* ordered PtSe0.125S0.875 [P1, no. 1], +1.6% strain applied along the [010] axis: r²SCAN volume per atom 18 Å³ per atom
* Mg2ZrCu [I4/mmm, no. 139]: SevenNet-l3i5 (machine-learned potential) volume per atom 19 Å³ per atom
* HgGaSbTe [R3m, no. 160]: rSCAN volume per atom 32 Å³ per atom
* ordered Ga0.4Sc0.6N [C2/m, no. 12]: PET-OMat-S (machine-learned potential) volume per atom 11 Å³ per atom
* Fe2PtNiN [P4/mmm, no. 123], P = 10 GPa: PBEsol volume per atom 10 Å³ per atom
* CuAl3P2Se2 [P-4m2, no. 115]: PBEsol volume per atom 21 Å³ per atom
* Ag2MgGeS4 [I-42m]: HSE06 volume per atom 20 Å³ per atom
* PtNi7 [P-6m2, no. 187]: MEAM (force field) volume per atom 12 Å³ per atom
* wurtzite manganese telluride, -2% biaxial strain parallel to (10-10): SevenNet-0 (machine-learned potential) (remark: not the ground state) volume per atom 32 Å³ per atom [lab value: unstrained MnTe (P63/mmc): volume 25.20 Å³/atom (diffraction)]
* Ba2SrMoO6 [Fm-3m]: LDA volume per atom 15 Å³ per atom
* Ag8Sn [I4/mmm]: HSE06 volume per atom 18 Å³ per atom
* CuSn3O4 [P4mm, no. 99], +2% biaxial strain parallel to (001): r²SCAN+rVV10 volume per atom 16 Å³ per atom
* CdPb7Te8 [R3m]: PBEsol volume per atom 43 Å³ per atom
* ZrP2O6H2 [P-3m1, no. 164]: PET-OMat-S+D3(BJ) (machine-learned potential) volume per atom 13 Å³ per atom [lab value: volume 12.89 Å³/atom (diffraction)]
* TiPdGe [Pnma, no. 62], -0.5% strain applied along the [001] axis: PBEsol volume per atom 15 Å³ per atom [lab value: unstrained TiPdGe (P-62m): volume 15.52 Å³/atom (293 K, diffraction)]
* RuAuCd2In2 [P4/mmm, no. 123]: PBEsol volume per atom 22 Å³ per atom